{"formula": "hexagonal YTeF", "sg": "P-6m2, hexagonal", "xc": "DD-RSH-CAM", "calculated band gap [eV]": 1.51}
{"formula": "rhombohedral Ba2CdTeO6", "sg": "R-3, rhombohedral", "case": "+3.6% equibiaxial strain in (0001)", "expt.": "unstrained Ba2CdTeO6 (I4/m): band gap 3.3 eV (powder, diffuse reflectance)", "xc": "r²SCAN+D3(BJ)-ATM", "calculated band gap [eV]": 1.71}
{"formula": "tetragonal Ba4Ga4Al3Si", "sg": "I-42m, tetragonal", "xc": "GGA-PBEsol", "calculated band gap [eV]": 0.00}
{"formula": "monoclinic HfSe3", "sg": "P21/m, monoclinic", "case": "-1% equibiaxial strain in (001)", "expt.": "unstrained HfSe3 (ZrSe3 type, P21/m): optical gap 1.02 eV (diffuse reflectance spectroscopy)", "xc": "HSE06+D3(BJ)", "remark": "doubtful: the result may have an error that comes from the set-up or the analysis", "calculated band gap [eV]": 0.35}